K4TiSe4 in P-421c
functional: DFT (PBE)
magnetization M: 0.00 μB/atom

S2O3Br3 in P1
functional: r2SCAN+D4
theoretical direct gap Eg^dir: 2.43 eV

USbN in P4/nmm
functional: r2SCAN+rVV10
mean atomic volume: 21.1 Å³/atom

GaAsO3 in P-1
functional: r2SCAN+rVV10
formation energy from the elements: -1.65 eV/atom

2H-WTe2 in P63/mmc
functional: HSE06 hybrid DFT
theoretical direct gap Eg^dir: 1.35 eV

LiCu3ZrSe4 in P-43m
functional: DFT (PBE)
mean atomic volume: 22.3 Å³/atom

Cs2MgHg2Te4 in I-42d
functional: DFT (PBE)
magnetization M: 0.00 μB/atom

K2SrWO5 in C2
functional: r2SCAN meta-GGA
magnetization M: 0.00 μB/atom

thallium bismuth disulfide in R-3m
functional: optB86b-vdW
mean atomic volume: 26.9 Å³/atom
observed: volume = 26.59 Å³/atom (295 K, diffraction)

CuZn2AlTe4 in I-42m
functional: r2SCAN meta-GGA
mean atomic volume: 28.0 Å³/atom

Hf3NiSi3 in C2/m
functional: r2SCAN meta-GGA
mean atomic volume: 15.9 Å³/atom

Fe2O3 in C2/m
functional: PBE+U
calculated density: 4.64 g cm⁻³
observed: Fe2O3 (hematite, R-3c): density = 5.26 g/cm³ (specific gravity)

CrVBO4 in Pnma
functional: r2SCAN meta-GGA
mean atomic volume: 9.0 Å³/atom

Ra3Dy4O9 in P3
functional: HSE06 hybrid DFT
remark: 4f levels left out
theoretical band gap Eg: 4.44 eV

Lu2CuPS2 in C2/m
functional: r2SCAN meta-GGA
shear modulus G: 50 GPa
elastic modulus (E): 123 GPa

Fe3Te in P-3m1
functional: r2SCAN meta-GGA
remark: the magnetic order is undecided
maximum on-site magnetic moment: 2.83 Bohr magnetons
μ0M: 0.00 T
unsigned degree of spin polarisation at EF: 0.0 %
energy of the lowest non-ferromagnetic order relative to the ferromagnetic state: 0.0 meV per magnetic atom